DFT results

Formula	Symmetry	System	Method	Remark	Result	experiment
rhombohedral Hg₂SeTe	No. 160	+1% uniaxial strain along [0001]	DFT-PBE	-	E(ε) − E(0) 0.462 meV/atom; uniaxial stress (+ tensile, − compressive) 0.512 GPa	-
hexagonal TaTiSe₄	No. 187	-	PBE+D3(BJ)	-	B_0 50 GPa	-
CsCl-type rubidium bromide	No. 221	-	GW (G0W0 from PBE)	-	calculated minimum vertical band gap 6.750 eV	RbBr (rocksalt, Fm-3m): band gap = 7.4 eV
face-centered cubic platinum	-	-	DFT (r2SCAN)	-	elastic modulus C44 57.96 GPa; Poisson's ratio (Voigt–Reuss–Hill average) 0.411; longitudinal wave velocity of the polycrystalline aggregate 4.033 km s⁻¹; v_t (polycrystal) 1.568 km s⁻¹; Debye temperature (elastic) 213.1 K	C44 = 76.5 GPa (fcc), Poisson's ratio = 0.377 (293 K), longitudinal speed of sound = 3.96 km/s (polycrystal, 293 K), transverse speed of sound = 1730 m/s, or 1.73 km/s (293 K), Debye temperature = 220 K (calorimetric, from heat capacity at moderate temperatures)
Sn2SSe	-	sheet	PET-OMat-S (machine-learned potential)	-	softest optical mode frequency at q = 0 (negative if unstable) 51.65 cm-1	-
SnSi6C7	R3m	+1.5% uniaxial strain along [11-20]	DFT-PBE	-	m_h* (harmonic average over directions) 0.613 m₀; E(ε) − E(0) 3.040 meV/atom; uniaxial stress (+ tensile, − compressive) 5.759 GPa	-
rhombohedral bismuth ferrite	-	+1.5% biaxial strain in the (0001) plane	DFT-PBEsol	-	(0001) out-of-plane strain -1.231 %	-
copper(II) fluoride	-	two-dimensional (2D) nanosheet, +2.4% biaxial strain in its plane	DFT (r2SCAN)	-	magnetic moment 0.33 μB per atom	-
tetragonal SrAgNiAs₂	No. 119	+2% biaxial strain in the (001) plane, other dimensions held	DFT-PBE	-	density of states within about 0.2 eV of the Fermi energy 0.387 states/eV per atom	-
InSb₃Se₂Te₄	-	two-dimensional (2D) nanosheet	hybrid DFT (HSE06)	-	calculated electronic band gap 0.93 eV	-
rhombohedral InGa₂AlO₆	No. 146	R3 order with 50% unlike pairs	MACE-MPA-0 (machine-learned potential)	-	ΔE relative to the R3 ordered structure (100% unlike pairs) 9.527 meV/atom	-
orthorhombic tungsten tetraboride	No. 71	-1.5% biaxial strain in the (001) plane	DFT-PBEsol	-	volume per atom 8.2 A^3/atom	unstrained WB4 (P63/mmc): volume = 7.42 Å³/atom (diffraction)
tetragonal TaMo₃	No. 123	-	DFT-PBE	-	volume per atom 16.3 A^3/atom	-
orthorhombic MgPb₂S₂Se	No. 44	-	MACE-MPA-0 (machine-learned potential)	without LO-TO splitting	highest Γ-point phonon frequency 231 cm-1	-
monoclinic KLiH₂Te₂	No. 6	+1.6% uniaxial strain along [001], other dimensions held	DFT-PBE	-	average nearest-neighbor distance 2.034 angstrom; minimum first-shell distance around Li 2.352 angstrom; largest Li–ligand distance in the first coordination shell 2.460 angstrom	-
tetragonal Pb₅S₄Se	No. 139	-	DFT-PBEsol	-	volume per atom 26.2 A^3/atom	-
orthorhombic titanium orthosilicate	No. 65	-2.25% biaxial strain in the (010) plane, other dimensions held	PET-OMat-S (machine-learned potential)	-	softest optical mode frequency at q = 0 (negative if unstable) 126.3 cm-1	-
rhombohedral magnesium titanate	No. 167	at 3 GPa	MACE-MPA-0 (machine-learned potential)	-	volume per atom 10.4 A^3/atom	MgTiO3 (R-3) at ambient pressure: volume = 10.25 Å³/atom (diffraction)
rhombohedral In₂Ga₂SbAs₃	No. 160	-	DFT-PBE	-	crystal density 5.239 g cm⁻³; average nearest-neighbor distance 2.595 angstrom; a 4.300 angstrom; lattice constant c 42.50 angstrom; average of the 4 shortest interatomic distances from the Sb site 2.747 angstrom	-
tetragonal Cd₂MgTe₃	No. 119	-	DFT-PBEsol	without LO-TO splitting	highest Γ-point phonon frequency 261 cm-1	-
LaZn5	P6/mmm	-	revPBE	-	density of states within about 0.2 eV of the Fermi energy 0.384 states/eV per atom	-
rhombohedral barium titanate	-	-	DFT-PBEsol	-	volume per atom 12.7 A^3/atom	volume = 12.83 Å³/atom (diffraction)
CSi2O6	C222	-	DFT (LDA)	without LO-TO splitting	highest Γ-point phonon frequency 1293 cm-1	-
trigonal HgZn₂S₃	No. 156	-	DFT (LDA)	-	m_h* (harmonic average over directions) 0.296 m₀	-